DFT results

Compound; Space group; System; Functional; Remark; Result; observed
monoclinic HfTiV2Si4; Pm; [100]–[010] shear strain: +3%; MACE-MPA-0 (machine-learned potential); -; "energy difference ΔE with respect to the unstrained lattice 3.884 meV atom⁻¹; τ_shear 2.871 GPa"; -
tetragonal Fe9Pt2Co; P4/mmm; -; EAM (force field); without LO-TO splitting; highest Γ-point phonon frequency 323 cm-1; -
rhombohedral LuInGa2O6; R3; biaxial ε_∥ = -1.6%, (0001) plane; PBEsol+D3; -; electron effective mass m* 0.26 m_0; -
cubic HfSi2; Fm-3m; -; DFT (LDA); doubtful: it includes the strain energy of another functional's geometry; total energy with respect to the Cmcm structure 954.5 meV atom⁻¹; -
tetragonal TiO2; P4_2/nmc; -; DFT (PBE); -; atomic volume 10.1 Å³ per atom; TiO2 (P42/mnm): volume = 10.40 Å³/atom (diffraction)
trigonal InGaSe2; P-3m1; biaxial ε_∥ = +1.2%, (0001) plane; DFT (LDA); -; atomic volume 26.0 Å³ per atom; -
rhombohedral PtCrO2; R-3m; constrained to the PtCoO2 lattice; r2SCAN+rVV10; doubtful; density of states within about 0.2 eV of the Fermi energy 0.114 states/eV per atom; -
Mg3Zn5O8; P3m1; P3m1 order with 25% unlike pairs; rigid-ion Morse (force field); -; relative energy vs. the P3m1 ordering with 12% heteroatomic pairs -0.129 meV atom⁻¹; -
wurtzite MgO; -; [1-100] axis strained uniaxially by -2.4%; DFT (PBE); -; atomic volume 12.1 Å³ per atom; unstrained MgO (Fm-3m): volume = 9.34 Å³/atom (diffraction)
LaAl3C3; P63/mmc; +1.2% biaxial strain in the (0001) plane; DFT (PBEsol); -; "lattice parameter a 3.515 angstrom; c-axis length 17.74 angstrom; crystallographic density D_x 4.479 g/cm³; average nearest-neighbor distance ⟨d_NN⟩ 2.140 angstrom; shortest bond length from C to its first coordination sphere 1.994 angstrom; longest center-to-vertex distance in the C coordination polyhedron 2.138 angstrom"; -
trigonal SiSn; P3m1; biaxial ε_∥ = +3%, (0001) plane; GFN1-xTB (tight binding); -; "energy difference ΔE with respect to the unstrained lattice 10.44 meV atom⁻¹; avg. in-plane stress (+ = tension) 2.136 GPa"; -
hexagonal NbWCo6; P-6m2; -; DFT (PBE); -; density of states within about 0.2 eV of the Fermi energy 0.954 states/eV per atom; -
orthorhombic BaCa2Ti3O9; Cmmm; -; DFT (PBEsol); -; "crystallographic density D_x 4.743 g/cm³; average nearest-neighbor distance ⟨d_NN⟩ 2.084 angstrom; lattice parameter a 5.519 angstrom; b 16.47 angstrom; c-axis length 3.890 angstrom; mean bond length between the Ca site and its 12 nearest neighbours 2.730 angstrom"; -
monoclinic HfTaSi2O8; C2/m; biaxial ε_∥ = -2.25%, (100) plane; r2SCAN+D3(BJ); -; "longest center-to-vertex distance in the Ta coordination polyhedron 2.025 angstrom; strain perpendicular to the (100) plane 2.554 %"; -
cubic CsAlS2; Fd-3m; -; DFT (PBEsol); -; theoretical energy gap 1.88 eV; -
trigonal Bi4Sb2Te5Se; P3m1; -; HSE06+D3(BJ); doubtful: the gap is so narrow that the bands may be crossed or inverted; theoretical energy gap 0.06 eV; -